Simulation summary

r2SCAN+rVV10 gives a (100)-oriented sulvanite-type copper tantalum telluride surface an ionization potential of 4.54 eV.
r2SCAN+rVV10 predicts that the (100) surface of ZnInAsSe3 in Pmn21 has an ionization potential of 5.45 eV.
r²SCAN gives a (101)-oriented SrB2C2 surface in No. 140 an ionization potential of 3.67 eV.
r2SCAN+rVV10 gives the (100) surface of PbMgI4 in P2/m an ionization potential of 6.29 eV.
r2SCAN+rVV10 predicts that a (100)-oriented RbAg2NbS4 surface in No. 23 has an ionization potential of 5.58 eV.
r2SCAN+rVV10 gives a (001)-oriented cotunnite-type stannous chloride surface in No. 62 an ionization potential of 6.63 eV. In the lab, SnCl2 (Pnma) shows an ionisation energy of 6.6 eV (film, UPS).
r²SCAN predicts that a (0001)-oriented TlIn5Hf2(BO3)8 surface in No. 148 has an ionization potential of 6.46 eV.
r²SCAN predicts that a (110)-oriented PtGe3O8 surface in No. 113 has an ionization potential of 7.24 eV.
r2SCAN+rVV10 gives a (101)-oriented CdInF3 surface in No. 62 an ionization potential of 5.75 eV.
r²SCAN gives a (01-12)-oriented aluminum tantalate surface in No. 152 an ionization potential of 6.97 eV.
r2SCAN+rVV10 gives a (0001)-oriented thallium indium diselenide surface in No. 166 an ionization potential of 4.21 eV.
r²SCAN predicts that a (100)-oriented Ge5Te2S8 surface in No. 82 has an ionization potential of 6.23 eV.